Simulation summary

At the PET-OMat-S (machine-learned potential) level, tetragonal HgZn<sub>4</sub>Te<sub>5</sub> (I-4) shows a lowest Γ-point phonon frequency excluding acoustic modes (imaginary reported as negative) of 38.63 1/cm. At the r²SCAN level, hcp Hf (uniaxial strain ∥ [11-20]: +2%) shows a cell length a of 3.193 Å, a c lattice constant of 5.012 Å, a mass per unit volume of 13.22 g/cm³, an average distance from each atom to its closest neighbor of 3.115 Å, a minimum first-shell coordination distance d<sub>min</sub> of Hf of 3.115 Å and a longest Hf–neighbour distance in the first coordination sphere of 3.257 Å. When unstrained Hf (hcp, P63/mmc) is measured, a = 3.194, c = 5.051 Å (298 K, average for 100% Hf samples). When unstrained Hf (α, P63/mmc) is measured, the density is 13.1 g/cm³ (300 K). At the GGA-PBE level, GaBNP (P3m1) (at 5 GPa) (remark: without LO-TO splitting) shows a highest-frequency Γ mode without LO–TO splitting of 887 1/cm. At the GGA-PBE level, a sheet of BN shows an E<sub>form</sub> of -1.29 eV/atom. At the MACE-MPA-0 (machine-learned potential) level, orthorhombic TaNbS<sub>5</sub> (Pmm2) (remark: without LO-TO splitting) shows a highest-frequency Γ mode without LO–TO splitting of 383 1/cm. At the HSE06@PBE level, cubic Al<sub>4</sub>SbP<sub>3</sub> (P-43m) (uniaxial strain ∥ [001]: -1%) shows a calculated min. direct gap of 1.170 eV. At the r²SCAN level, monoclinic HfTiNb<sub>2</sub>Si<sub>4</sub> (Pm) shows an average nearest-neighbor distance at the 7-coordinate Nb site of 2.669 Å. At the GGA-PBEsol level, orthorhombic HfPdSi<sub>2</sub> (Pmc2<sub>1</sub>) shows a DOS within ~0.2 eV of E<sub>F</sub> of 0.357 states/eV per atom. According to GGA-PBEsol, rhombohedral Li<sub>3</sub>Al<sub>2</sub> (R-3m) (ε<sub>biax</sub> = +1% in the (0001) plane) (remark: doubtful) has a minimum first-shell coordination distance d<sub>min</sub> of Li of 2.738 Å. At the PBE+D3(BJ) level, trigonal InGa<sub>3</sub>Te<sub>4</sub> (P3m1) (+4.5% equibiaxial strain in (0001), other strain components zero) shows an average distance from each atom to its closest neighbor of 2.669 Å, a minimum first-shell coordination distance d<sub>min</sub> of In of 2.640 Å and a longest In–neighbour distance in the first coordination sphere of 2.861 Å. At the GGA-PBEsol level, cubic Li<sub>2</sub>CdPb (Fm-3m) shows a B<sub>0</sub> of 37 GPa. At the GGA-PBE level, a sheet of Pb3GeSSe2Te (-0.75% uniaxial strain along a shortest lattice vector) shows a m<sub>e</sub>* of 0.16 m_0. According to r²SCAN, orthorhombic MnCoNi<sub>2</sub> (Pmmm) (+1% strain along the [001] axis, no transverse cell relaxation) has a net spin moment of 0.00 μB per atom. According to GGA-PBE, rhombohedral BaSnPCl (R3m) has a m<sub>h</sub>* (harmonic average over directions) of 0.862 m_0. At the GGA-PBEsol level, hexagonal Zr<sub>6</sub>NiTe<sub>2</sub> (P-62m) (ε<sub>biax</sub> = +1.2% in the (0001) plane) shows an ε<sub>zz</sub> (z normal to the (0001) plane) of -1.000 %. According to DFT-LDA, CuPt-ordered InGaSb<sub>2</sub> (R3m) (6 GPa) has an average volume per atom of 28.0 Å^3/atom. At the PET-OMat-S (machine-learned potential) level, OsIrSe4 (P2/m) (remark: doubtful: it includes the strain energy of another functional's geometry) shows an E<sub>form</sub> of -0.08 eV/atom. At the GGA-PBE level, Co2NBr (P3m1) (on the lattice of Co2NCl) (remark: doubtful) shows a DOS within ~0.2 eV of E<sub>F</sub> of 0.976 states/eV per atom, a ⟨v<sub>F</sub>⟩ of 1.704 10⁵ m/s, a spin polarization P close to the Fermi level of -10.06 % and a largest atomic spin magnetic moment of 1.457 μB. According to r²SCAN, cubic MnFeGa<sub>4</sub>O<sub>8</sub> (F-43m) (uniaxial strain ∥ [110]: -3.6%) (remark: not the ground state; doubtful) has a DOS within ~0.4 eV of E<sub>F</sub> of 0.061 states/eV per atom and a spin polarization P close to the Fermi level of -82.48 %. At the SevenNet-0 (machine-learned potential) level, Ba3Y2O5F2 (I4/mmm) shows a Voigt–Reuss–Hill shear modulus of 37.18 GPa, a Hill-averaged Young's modulus of 97.37 GPa, a C<sub>11</sub> of 147.7 GPa, a C<sub>12</sub> of 70.19 GPa, a C<sub>13</sub> of 52.29 GPa and a C<sub>33</sub> of 127.0 GPa. According to HSE06@PBE, rutile-type SiO<sub>2</sub> (+3% strain along the [100] axis, no transverse cell relaxation) has a calculated band-gap energy of 7.11 eV. Measurements on unstrained SiO2 (P42/mnm) find an optical gap of 8.75 eV (single crystal, 290 K, optical absorption threshold). At the r²SCAN level, a sheet of CdCl2 shows a valence band maximum below the vacuum level of 8.37 eV. At the PW91 level, Ti3Sn (Fm-3m) shows an E<sub>form</sub> of -0.18 eV/atom. According to DFT-LDA, rhombohedral CdZn<sub>4</sub>S<sub>5</sub> (R3m) (uniaxial strain ∥ [0001]: +1%) has a m<sub>e</sub>* of 0.16 m_0. At the GGA-PBE level, tetragonal TiVO<sub>4</sub> (I-4m2) (8 GPa) shows a net spin moment of 0.16 μB per atom. According to GGA-PBE, inverse perovskite Sc<sub>3</sub>InN (remark: doubtful: it includes the strain energy of another functional's geometry) has an E<sub>form</sub> of -1.11 eV/atom. According to GGA-PBEsol, orthorhombic PtAgCuAl (Pmmm) (3 GPa) has an average volume per atom of 13.9 Å^3/atom. At the r²SCAN level, cubic SrTiO<sub>3</sub> (Pm-3m) (cell parameters taken from SrFeO<sub>3</sub>) shows a B<sub>0</sub> of 248 GPa. Experiment gives unstrained SrTiO3 (cubic perovskite, Pm-3m) a bulk modulus of 174 GPa (adiabatic). At the GGA-PBE level, orthorhombic HfTiSi<sub>2</sub> (Pmmm) shows an average volume per atom of 16.1 Å^3/atom. At the SevenNet-0 (machine-learned potential) level, Mn4C2AsCl (P-6m2) shows a lowest Γ-point phonon frequency excluding acoustic modes (imaginary reported as negative) of -78.82 1/cm. At the RPBE level, InGaAl2Sb4 (P-4m2, no. 115) shows an E<sub>form</sub> of -0.17 eV/atom. According to MS2, trigonal TaPtS<sub>2</sub>Se<sub>2</sub> (P-3m1) has a DOS within ~0.2 eV of E<sub>F</sub> of 0.317 states/eV per atom.